First-principles data

DFT-PBEsol predicts that tetragonal PFeO3 [P4mm] (at 5 GPa) has a DOS spin polarization near EF of -18.94 % and a maximum atom-resolved spin moment of 3.654 Bohr magnetons.

DFT-PBE gives tetragonal Pd2BC2 [I4/mmm] a density ρ of 7.088 g/cc, an average nearest-neighbor distance of 1.741 Å, a cell parameter a of 2.897 Å, a c-axis length of 13.82 Å and a ⟨dNN⟩ (Pd site, 5-fold coordination) of 2.300 Å.

DFT-r2SCAN gives orthorhombic platinum digermanide [Pnnm] a calculated energy gap of 0.00 eV. Experimentally, it has a band gap of 0 eV (metallic, no gap).

DFT (LDA) gives orthorhombic In4N3As [Pmm2] (at 20 GPa) a mean atomic volume of 15.6 Å3/atom.

HSE06@PBE predicts that double perovskite Cs2KInF6 has a calculated minimum direct band gap of 7.693 eV.

SCAN gives tetragonal Sc2In2AlN5 [I4mm] (remark: doubtful: it includes the strain energy of another functional's geometry) a formation energy of -1.04 eV atom⁻¹.

PET-OMat-S (machine-learned potential) predicts that TaNbGa6 [P4/mmm] has a mean atomic volume of 16.1 Å3/atom.

DFT (LDA) predicts that hexagonal Co6TiSiGe5 [P6mm] (at 10 GPa) has a density of states N(E) averaged over approximately EF ± 0.4 eV of 0.697 states/eV per atom and a maximum atom-resolved spin moment of 0.000 Bohr magnetons.

DFT-PBEsol gives rhombohedral calcium subnitride [R-3m] a basal-plane resistivity scaling figure of merit (ρ0λ) of 22.48 10⁻¹⁶ Ω m² and a c-axis resistivity scaling figure of merit (ρ0λ) of 293.5 10⁻¹⁶ Ω m².

DFT-r2SCAN predicts that NiCu2Al3 [Fmm2] has a density of states N(E) averaged over approximately EF ± 0.2 eV of 0.400 states/eV per atom.

DFT-PBE predicts that orthorhombic DyCoSi [Pnma] has a cell parameter a of 6.944 Å, a lattice parameter b of 4.209 Å, a c-axis length of 6.739 Å, a density ρ of 8.414 g/cc and an average nearest-neighbor distance of 2.509 Å. As measured, it has a = 6.866, b = 4.158, c = 7.086 Å (single crystal, single-crystal X-ray diffraction, on the paper's own axes).

DFT-PBE predicts that rhombohedral In4GaAs2Sb3 [R3m] (+1% biaxial strain in the (001) plane) has a cell parameter a of 4.559 Å, a c-axis length of 55.08 Å, a density ρ of 5.245 g/cc, an average nearest-neighbor distance of 2.737 Å, a minimum first-shell distance around Sb of 2.707 Å and a longest Sb–neighbour distance in the first coordination sphere of 2.868 Å.